TiInC [C2/m, no. 12] / r²SCAN / formation energy -0.29 eV/atom
Zn2SnSb2 [Cmcm, no. 63], (061) surface plane / r²SCAN+rVV10 / work function 4.76 eV
Tl2SnS3 [Pnma] / r²SCAN+rVV10 / volume 27.8 Å³/atom; vs expt.: Tl2SnS3 (C2/m): volume = 27.15 Å³/atom (diffraction)
CoHfS3 [P4/mmm, no. 123] / r²SCAN+rVV10 / largest atomic moment 0.93 μB / magnetisation 0.00 T / size of the spin polarisation at Fermi level 0.00 % / lead of parallel spins over the best other order -21 meV per magnetic atom
K8SrCaW4ReO20(AsO4) [P1, no. 1], spin-restricted / HSE06 / volume 19.5 Å³/atom
Bi2NiHfO6 [P2_1/c, no. 14] / HSE06+D3 / volume 12.5 Å³/atom
RbLiHfTeO6 [R3, no. 146] / HSE06 / calculated least direct gap 4.54 eV / calculated band gap with spin-orbit coupling 4.51 eV
Y2ZrGeTe6 [P-1, no. 2] / r²SCAN+rVV10 / formation energy -1.14 eV/atom